Formula; Symmetry; System; Functional; Volume [Å³/atom]; experiment
tetragonal sodium tetrafluoroaurate; P4/mbm; -; r2SCAN; 14; NaAuF4 (I4/mcm): volume = 13.90 Å³/atom (diffraction)
rhombohedral ZrTi2S6; R-3; -; r²SCAN+rVV10; 20; -
tetragonal UNi2B2; I4/mmm; -; r2SCAN; 12; -
Ca3Ga8; Immm; -; r2SCAN; 21; -
rhombohedral MgSc3Hf4N8; R-3m; -; r2SCAN; 11; -
SrCa2N2; P-3m1; -; r2SCAN; 19; -
tetragonal sodium sulfate; I-4; -; r2SCAN; 14; Na2SO4 (Cmcm): volume = 12.57 Å³/atom (diffraction)
As2Te; P-3m1; no spin; r²SCAN+D4; 23; -
monoclinic Sc4BI5; C2/m; -; r²SCAN+rVV10; 28; -
Na2TiMoO6; P-1; -; HSE06; 12; -
orthorhombic sodium bismuth titanate; Amm2; -; r2SCAN; 12; -
cubic MgHfIr2; Fm-3m; -; r2SCAN; 16; -